Cu2MgGeSe4 (I-4); SevenNet-l3i5 (machine-learned potential) (remark: without LO-TO splitting); highest-frequency Γ mode without LO–TO splitting 275 cm⁻¹
Ru7Ir (P-6m2); PET-OMAD-S (machine-learned potential); lowest zone-center optical phonon frequency (negative if imaginary) 67.30 cm⁻¹
Ti₃Ta₂NbW₃Al₃ (Imm2, #44); HSE06; enthalpy of formation -0.2 eV per atom
K₂SeSO₈ (P1, #1); LDA; electron effective mass 2.38 m_e
Sn₂PtSSe₅ (P3m1, #156), external pressure of 4 GPa; B3LYP; computed E_g (direct) 1.962 eV
TiMg₂ (P6/mmm, #191); EAM (force field); C44 10.69 GPa; ν_VRH 0.359; aggregate compressional wave velocity V_P 6.391 km s⁻¹; transverse elastic wave velocity in the polycrystal 2.998 km s⁻¹; θ_D from elastic constants 368.5 K
AgHg₂GaS₄ (I4̄2m, #121), (001) plane strained biaxially by +2%, remaining dimensions unchanged; HSE06; computed band gap E_g 1.1 eV
InScAl₆N₈ (P3m1, #156); PET-MAD-S 1.6 (machine-learned potential); bulk modulus 176 GPa
Mn3Si (Pm-3m), on the lattice of Mn3Ge; r2SCAN; lowest zone-center optical phonon frequency (negative if imaginary) 212.1 cm⁻¹
Pt₂Pd₃Cu (P4/mmm, #123); vdW-DF2; density of states N(E) averaged over approximately E_F ± 0.4 eV 1.545 states/eV per atom
InAlTe₃ (Cmc2₁, #36); LDA; enthalpy of formation -0.3 eV per atom
BaSr₂Zn (P4mm, #99); PBEsol; C33 26.45 GPa; C44 12.11 GPa; direction-averaged ω_p 2.837 eV; Drude plasma frequency for light polarized in the basal plane 2.824 eV; c-axis Drude plasma frequency 2.863 eV; mean ρ_0 × λ over crystal directions 22.80 10⁻¹⁶ Ω m²
CdPbF6 (R-3), -1.5% biaxial strain in the (0001) plane; r2SCAN; volume 15 A^3/atom
Hf₂AlSi₂ (Immm, #71), (010) biaxial strain, ε = +1.6%; r2SCAN; lattice parameter along the a axis 3.907 Å; cell parameter along the b axis 5.473 Å; c lattice constant 7.879 Å; D_calc 8.677 g cm⁻³; mean nearest-neighbor separation 2.560 Å; minimum first-shell coordination distance d_min of Hf 2.785 Å
AlRhF₆ (R3̄, #148), -3% strain applied along the [11̄00] axis; r2SCAN; c lattice constant 13.23 Å; D_calc 4.647 g cm⁻³; mean nearest-neighbor separation 1.827 Å; minimum first-shell coordination distance d_min of F 1.802 Å; longest F bond length in the first coordination shell 1.982 Å; mean strain normal to the load axis 0.530 %
Ba (Cmcm, #63); PET-OMAD-S (machine-learned potential); volume 58 A^3/atom; vs lab value: Ba (Im-3m): volume 62.50 Å³/atom (5 K, diffraction)
SrBi₂HfO₆ (R3, #146); SevenNet-l3i5 (machine-learned potential) (remark: without LO-TO splitting); highest-frequency Γ mode without LO–TO splitting 595 cm⁻¹
BaPdH₂ (R3̄m, #166); PBEsol; enthalpy of formation -0.5 eV per atom
Fe2PtPd (P4/mmm), +1.6% biaxial strain in the (001) plane; r2SCAN; volume 14 A^3/atom
NiGe (P6₃/mmc, #194); r2SCAN; density of states N(E) averaged over approximately E_F ± 0.2 eV 0.460 states/eV per atom; mean Fermi speed 7.143 10⁵ m/s
Ba₂ZrTiO₆ (Fm3̄m, #225); optB88-vdW; volume 14 A^3/atom
Sr₂TeI₂ (P3̄m1, #164), (0001) biaxial strain, ε = -1%; B1WC; computed band gap E_g 3.5 eV
SrPbCl₄ (R3̄m, #166), (2,2) superlattice; r2SCAN; enthalpy of formation -2.1 eV per atom
MgAgPdAu (Pmmm, #47); r2SCAN+D3(BJ)-ATM; volume 16 A^3/atom